{"compound": "AlB2-type UB2", "method": "rev-vdW-DF2", "net magnetization [μB/atom]": 0.0}
{"compound": "EuIrGe3", "space_group": "I4mm", "method": "r2SCAN", "remark": "in its own antiferromagnetic order", "net magnetization [μB/atom]": 0.0, "experimental value": "saturation moment per atom 1.4 μB (single crystal, in a saturating field, high-field magnetization)"}
{"compound": "goslarite (ZnSO4·7H2O)", "method": "rVV10", "G (polycrystalline average) [GPa]": 11.7, "aggregate Young's modulus [GPa]": 31.1, "isotropic transverse contraction ratio": 0.326, "elastic stiffness c11 [GPa]": 42.4, "elastic stiffness c12 [GPa]": 24.2, "elastic stiffness c13 [GPa]": 24.5}
{"compound": "LaCuOTe", "space_group": "P4/nmm", "method": "r2SCAN", "volume per atom [Å3/atom]": 20}
{"compound": "scheelite-type EuWO4", "method": "HSE06", "ΔEf [eV/atom]": -2.7}
{"compound": "B6P", "space_group": "R-3m", "method": "rev-vdW-DF2", "lattice parameter a [angstrom]": 5.987, "c [angstrom]": 11.822, "experimental value": "a = 5.984, c = 11.85 Å (boron carbide type, 300 K, X-ray diffraction)"}
{"compound": "Ta4AlC3", "space_group": "P63/mmc", "method": "PBE0", "G (polycrystalline average) [GPa]": 160, "aggregate Young's modulus [GPa]": 398, "isotropic transverse contraction ratio": 0.241, "elastic stiffness c11 [GPa]": 471, "elastic stiffness c12 [GPa]": 172, "elastic stiffness c13 [GPa]": 162, "experimental value": "shear modulus 132 GPa (β, 413 MAX phase), Young's modulus 324 GPa, Poisson's ratio 0.23 (β)"}
{"compound": "La3CuGeSe7", "space_group": "P63", "method": "AM05", "volume per atom [Å3/atom]": 25, "experimental value": "volume 25.46 Å³/atom (diffraction)"}